DFT results

crystal, symmetry, system, theory, remark, result, experiment
TaRuSi, No. 62, -, DFT (r2SCAN), -, volume 15 Å³/atom, -
Y2NiPdAs2, No. 26, -, TASK, -, density of states within about 0.4 eV of the Fermi level 0.299 states/eV per atom, -
C12H4I4O2S4, No. 2, -0.5% biaxial strain in the (100) plane, optPBE-vdW, -, volume 18 Å³/atom, "unstrained C12H4I4O2S4 (P-1): volume 17.76 Å³/atom (300 K, diffraction)"
C6H7N3O3, No. 14, -0.8% biaxial strain in the (001) plane, PET-OMat-S+D3(BJ) (machine-learned potential), -, "energy relative to the unstrained cell 0.114 meV/atom; mean in-plane stress, positive in tension -0.214 GPa", -
CoPt5, No. 123, -, DFT (LDA), -, net magnetic moment 0.4 μB/atom, -
Hg3Bi2S2Cl8, No. 12, +0.8% biaxial strain in the (100) plane, PET-MAD-S 1.6+D3(BJ) (machine-learned potential), -, "energy relative to the unstrained cell 0.514 meV/atom; mean in-plane stress, positive in tension 0.376 GPa", -
AuCu2Hg, No. 119, -, PET-MAD-S 1.6 (machine-learned potential), -, formation energy 0.1 eV/atom, -
Na5BiO5, No. 12, on the lattice of Ag5BiO5, DFT (PBEsol), -, calculated band gap 1.1 eV, -
Co2AlSn2, No. 164, "+2% biaxial strain in the (10-10) plane, other dimensions held", hybrid DFT (HSE06), -, calculated band gap 0.0 eV, -
Pb7Si2C3, No. 156, -, hybrid DFT (HSE06), -, density of states within about 0.4 eV of the Fermi level 0.318 states/eV per atom, -
Hg5S3Se2, Cm, -, vdW-DF-C09, -, volume 28 Å³/atom, -
MnCoNbSi2, No. 119, -, SOGGA, not the ground state, formation energy -0.5 eV/atom, -
MgTi3Fe4, No. 166, -, DFT (PBEsol), -, net magnetic moment 0.2 μB/atom, -
CaFeNiSi2, C2, -, SevenNet-0 (machine-learned potential), -, transverse speed of sound in a polycrystal 3.045 km/s; elastic Debye temperature 408.7 K, -
NdSCl, P4/nmm, -, SevenNet-0 (machine-learned potential), -, bulk modulus 71 GPa, -
Fe2Pt5Ni3, No. 12, -, DFT (PBEsol), -, lattice constant a 8.419 Å; lattice constant b 3.668 Å; lattice constant c 8.492 Å; density 16.00 g/cm³; mean distance to the nearest neighbour 2.593 Å; β of the conventional cell 90.47 °, -
BeZnSeTe, Pmm2, -2% biaxial strain in the (010) plane, DD-r2SCANH+SOC, -, calculated smallest direct gap 2.328 eV, -
Sc3Ru4Sb, No. 166, -, LAK, -, density of states within about 0.2 eV of the Fermi level 0.597 states/eV per atom, -
alpha-gallia, No. 167, +2.25% shear strain between [0001] and [11-20], hybrid DFT (HSE06), -, mean distance to the nearest neighbour 1.921 Å; shortest distance from O to its first shell of neighbours 1.916 Å; longest distance from O to its first shell of neighbours 2.109 Å, -
Nb4SiC3, P63/mmc, -, TM, -, density of states within about 0.4 eV of the Fermi level 0.439 states/eV per atom, -
Al4InGaP4As2, No. 8, -, DFT (r2SCAN), -, hole mass (harmonic mean over directions) 0.294 m_e, -
Be2Hf, No. 191, +2.25% uniaxial strain along [11-20], HSE12s, -, calculated band gap 0.0 eV, -
NbWMoTe6, P3m1, -, vdW-DF3-opt1, -, calculated band gap 0.0 eV, -
Ag2Cu2Al, No. 44, -, DFT (r2SCAN), -, lattice constant a 2.887 Å; lattice constant b 3.492 Å; lattice constant c 14.29 Å; density 8.527 g/cm³; mean distance to the nearest neighbour 2.643 Å; shortest distance from Al to its first shell of neighbours 2.584 Å, -